{"compound": "Fe4CoPt3", "space_group": "P4/mmm, #123", "method": "DFT (r2SCAN)", "crystallographic density D_x [g/cm3]": 13.47, "formation energy with respect to competing phases [meV per atom]": 58, "cohesive energy (E_coh) [eV per atom]": 5.31, "N(E_F) [per eV per atom]": 0.85}
{"compound": "lithium manganese sulfate", "space_group": "P2_1/c, #14", "method": "hybrid DFT (HSE06)", "maximum local magnetic moment [μ_B]": 4.26, "μ_0M_s [T]": 0.00, "ferromagnetic stabilization energy relative to the lowest competing magnetic order [meV per magnetic atom]": -3, "experiment": "ordered moment = 4.59 μB (for Mn, 1.85 K, neutron powder diffraction)"}
{"compound": "Ba4Sr2Sn3Tc3O18", "space_group": "P-1, #2", "method": "hybrid DFT (HSE06)", "average volume per atom [Å^3/atom]": 13.8}
{"compound": "Hg3(BH4)2Te2", "space_group": "C2, #5", "method": "r²SCANh", "average volume per atom [Å^3/atom]": 16.5}